Computed values

When cubic CuAuSn (No. 216) is calculated with PBEsol, the DOS near EF (about ±0.2 eV) is 0.371 states/eV per atom, the avg. Fermi velocity vF is 11.09 10⁵ m/s, the C11 is 101.8 GPa, the C12 is 102.7 GPa, the C44 is 7.79 GPa and the orientationally averaged unscreened plasma frequency is 7.803 eV. When WC-type MoP is calculated with OFR2, the DOS near EF (about ±0.2 eV) is 0.397 states/eV per atom and the avg. Fermi velocity vF is 6.070 10⁵ m/s. When alpha-Ti (No. 194) is calculated with LDA, the DOS near EF (about ±0.2 eV) is 1.163 states/eV per atom, the avg. Fermi velocity vF is 2.643 10⁵ m/s, the orientationally averaged unscreened plasma frequency is 4.070 eV, the ωp (basal plane) is 4.033 eV, the unscreened plasma frequency along c is 4.144 eV and the mean ρ0 × λ over crystal directions is 10.93 10⁻¹⁶ Ω m². In the lab, it shows a plasma energy of 2.52 eV (Drude fit by eye to infrared optical constants). We ran PBEsol on monoclinic RhAl3 (No. 15) and found that its DOS near EF (about ±0.2 eV) is 0.380 states/eV per atom, its VRH shear modulus G is 43.33 GPa, its modulus of elasticity (Hill average) is 116.8 GPa, its VRH Poisson's ratio is 0.347, its polycrystalline longitudinal sound velocity is 5.945 km s⁻¹ and its transverse elastic wave velocity in the polycrystal is 2.875 km s⁻¹. When ThCr2Si2-type SrCo2Si2 (No. 139) is calculated with PBEsol, the DOS near EF (about ±0.2 eV) is 0.445 states/eV per atom. We ran HISS on cubic SrFeO3 and found that its DOS near EF (about ±0.2 eV) is 0.076 states/eV per atom, its spin polarization near EF is 100 % and its maximum atom-resolved spin moment is 3.752 Bohr magnetons. Experimentally, it has an ordered moment of 2.7 μB (cubic perovskite, for Fe, spiral order, near-stoichiometric oxygen). We ran optB88-vdW on tetragonal Pd3Cd2 (No. 139) and found that its DOS near EF (about ±0.2 eV) is 0.302 states/eV per atom. When orthorhombic V2Ni (No. 69) is calculated with optB86b-vdW, the DOS near EF (about ±0.2 eV) is 0.998 states/eV per atom and the avg. Fermi velocity vF is 3.343 10⁵ m/s. We ran LDA on orthorhombic Ta2NbAsP2 (No. 38) and found that its DOS near EF (about ±0.2 eV) is 0.175 states/eV per atom. When orthorhombic Hf3TiIn (No. 44) (+2% strain applied along the [100] axis) is calculated with N12, the DOS near EF (about ±0.2 eV) is 1.374 states/eV per atom, the strain-induced change in total energy is 2.585 meV atom⁻¹ and the uniaxial normal stress (compression negative) is 1.653 GPa. We ran r²SCAN on TiVGe (Ima2) and found that its DOS near EF (about ±0.2 eV) is 0.746 states/eV per atom, its orientationally averaged unscreened plasma frequency is 3.211 eV and its mean ρ0 × λ over crystal directions is 14.60 10⁻¹⁶ Ω m². When hexagonal ZrAl2 (No. 191) (-1.5% strain applied along the [1-100] axis) is calculated with HSEsol, the DOS near EF (about ±0.2 eV) is 0.288 states/eV per atom, the avg. Fermi velocity vF is 8.234 10⁵ m/s, the strain-induced change in total energy is 2.346 meV atom⁻¹ and the uniaxial normal stress (compression negative) is -2.889 GPa.